Calculated properties

Sr2FeNbO6 [I4/m] was studied in HSE06 (remark: not the ground state; doubtful: the run may have ended in a false, metastable or unconverged electronic or spin state), where its magnetic moment per atom equals 0.10 μB/atom.
Ba3FeTa2O9 [P-3m1, no. 164] (+3% (0001) biaxial strain) was studied in PBEsol, where its magnetic moment per atom equals 0.27 μB/atom.
Ni5Ge [C2/m, no. 12] (in the Pd5Ge lattice) was studied in r2SCAN, where its magnetic moment per atom equals 0.49 μB/atom.
Within r2SCAN, MnPd5Sb [P4/mmm, no. 123] is found to have a magnetic moment per atom of 0.66 μB/atom.
Within PBEsol, Co5Fe3 [Cmmm, no. 65] is found to have a magnetic moment per atom of 2.06 μB/atom.
Within PBEsol, Ni6IrPt [P4/mmm, no. 123] (in the Rh6IrPt lattice) is found to have a magnetic moment per atom of 0.71 μB/atom.
Within HSEsol, Cu2As2O7 [C2/m] is found to have a magnetic moment per atom of 0.18 μB/atom.
Cu2GaFeO4 [P-6m2, no. 187] (+0.75% [1-100]/[0001] shear strain) was studied in HSE06, where its magnetic moment per atom equals 0.62 μB/atom.
CoGeF4 [C2/c] was studied in HSE06, where its magnetic moment per atom equals 0.50 μB/atom.
FeTlO3 [R-3, no. 148] (+2.25% [1-100]/[11-20] shear strain) was studied in AK13, where its magnetic moment per atom equals 0.00 μB/atom.
Co6PtNi [C2/m, no. 12] (uniaxial strain ε = +1.2% along [100]) was studied in HSE06, where its magnetic moment per atom equals 1.62 μB/atom.
CrFCl2 [Immm, no. 71] (+2% (001) biaxial strain, out-of-plane dimension fixed) was studied in DD-r2SCANH, where its magnetic moment per atom equals 0.75 μB/atom.
Within r2SCAN, TaMnIr2 [Pmmm, no. 47] (at 4 gigapascals) (remark: not the ground state) is found to have a magnetic moment per atom of 0.10 μB/atom.
Experimentally, Co0.25Pt0.75 (Pm-3m) has a saturation moment per atom of 0.61 μB. CoPt3 [Cmmm, no. 65] was studied in HSE06, where its magnetic moment per atom equals 0.81 μB/atom.
Within HSE06, BaLaMn2S5 [P4/mmm] (at 4 GPa) is found to have a magnetic moment per atom of 0.99 μB/atom.
Pb2MnGa2O6 [R-3m, no. 166] (at 5 gigapascals) was studied in TASK, where its magnetic moment per atom equals 0.44 μB/atom.
Within r2SCAN, HfTaMn2 [Cmmm, no. 65] is found to have a magnetic moment per atom of 0.13 μB/atom.
Mn2Co21B6 [Fm-3m, no. 225] (-0.75% (001) biaxial strain) was studied in r2SCAN, where its magnetic moment per atom equals 1.24 μB/atom.
Within optB86b-vdW, UNi2B2C [I4/mmm, no. 139] is found to have a magnetic moment per atom of 0.00 μB/atom.
Within PBEsol+SOC, Fe6PtPd [Fm-3m, no. 225] is found to have a magnetic moment per atom of 2.05 μB/atom.
Within optB88-vdW+SOC, BaVH6 [R-3] is found to have a magnetic moment per atom of 0.13 μB/atom.
Within r2SCAN, Cu2Cr3SbSe8 [R-3m, no. 166] (++− spin pattern) is found to have a magnetic moment per atom of 0.20 μB/atom.
Within LDA (VWN), Fe5CoZn2 [Pbam] is found to have a magnetic moment per atom of 1.73 μB/atom.
Within HSE06, Fe5Ge2 [Ibam, no. 72] (+2% (001) biaxial strain, out-of-plane dimension fixed) is found to have a magnetic moment per atom of 1.98 μB/atom.